Simulation summary

Ba3InS4Cl [I4/mcm], calculated at 300 K by r2SCAN+rVV10 → median mean free path of heat-carrying phonons 10 nm, median speed of heat-carrying phonons 2.0 km/s, median heat-carrier lifetime 3.8 ps
Ca2CuO3 [Immm] by PBEsol+U (remark: without LO-TO splitting) → maximum zone-center phonon frequency (no LO-TO splitting) 670 cm-1 [measured: highest zone-centre phonon = 670 cm⁻¹ (powder, FTIR transmission)]
CdZn2Se3 [Cc], at 300 K by r2SCAN+rVV10 → intragrain lattice thermal conductivity along a for a grain size of 100 nm 2.9 W/m·K, single-grain lattice thermal conductivity κl (b axis, 100 nm grain) 2.5 W/m·K, intragrain lattice thermal conductivity along c for a grain size of 100 nm 2.8 W/m·K
half-Heusler HfRhBi, p-type conduction by HSE06+SOC → thermopower at 300 K for a doping level of 1e+18 cm⁻³ 492 μV K⁻¹, thermopower at 300 K for a doping level of 1e+19 cm⁻³ 298 μV K⁻¹, thermopower at 300 K for a doping level of 1e+20 cm⁻³ 130 μV K⁻¹, thermopower at 300 K for a doping level of 1e+21 cm⁻³ 38 μV K⁻¹
CsPdAlF6 [Pnma] by DFT-r2SCAN (remark: without LO-TO splitting) → maximum zone-center phonon frequency (no LO-TO splitting) 676 cm-1
Rb2Cu2TiS4 [P4_2/mcm], calculated at 600 K by DFT-r2SCAN → intragrain lattice thermal conductivity along a for a grain size of 100 nm 0.96 W/m·K, single-grain lattice thermal conductivity κl (b axis, 100 nm grain) 0.96 W/m·K, intragrain lattice thermal conductivity along c for a grain size of 100 nm 0.56 W/m·K
GeTeSe [Immm] by r2SCAN+rVV10 → vibrational contribution to the free energy at 50 K 23 meV/atom, vibrational contribution to the free energy at 100 K 16 meV/atom, vibrational contribution to the free energy at 200 K -11 meV/atom, vibrational contribution to the free energy at 298 K -50 meV/atom, vibrational contribution to the free energy at 600 K -211 meV/atom, vibrational contribution to the free energy at 1000 K -485 meV/atom
HfZr2Pd4Sb4 [I-42m], calculated at 600 K by DFT-r2SCAN → lattice contribution to the thermal conductivity 3.5 W/m·K, κ_lat without phonon-isotope scattering 3.5 W/m·K, phonon thermal conductivity for a grain size of 100 nm 2.3 W/m·K, thermal diffusivity of the lattice 2.0 mm²/s, constant-volume volumetric heat capacity ρc_v 1.79 MJ/(m³ K), heat-capacity-weighted anharmonic linewidth (% of frequency) 1.3
BaLaCuTeS2 [Cmcm] by DFT-HSE06 → optical permittivity ε_opt 5.70, refr. index 2.39, Δn 0.221, reflectivity below the band gap 0.168, electronic dipole polarizability 25.6 Å³ per formula unit
Co4SnS8 [F-43m] by DFT-r2SCAN → Co-projected mean phonon frequency 246 cm-1, Sn-projected mean phonon frequency 151 cm-1, S-projected mean phonon frequency 285 cm-1
Mg2OS [Pmmn] by DFT-r2SCAN → rms displacement of Mg along the a axis at 298 K 0.092 Å, square root of the b-axis mean-square displacement of Mg at 298 K 0.080 Å, rms vibrational amplitude of magnesium in the c direction at 298 K 0.087 Å, rms displacement of O along the a axis at 298 K 0.076 Å, square root of the b-axis mean-square displacement of O at 298 K 0.062 Å, rms vibrational amplitude of oxygen in the c direction at 298 K 0.074 Å
BaGeTeO6 [P312] by DFT-r2SCAN (remark: signs depend on the cell's orientation) → piezoelectric strain coefficient d14 -2.6 pC/N, piezoelectric strain coefficient d22 -1.0 pC/N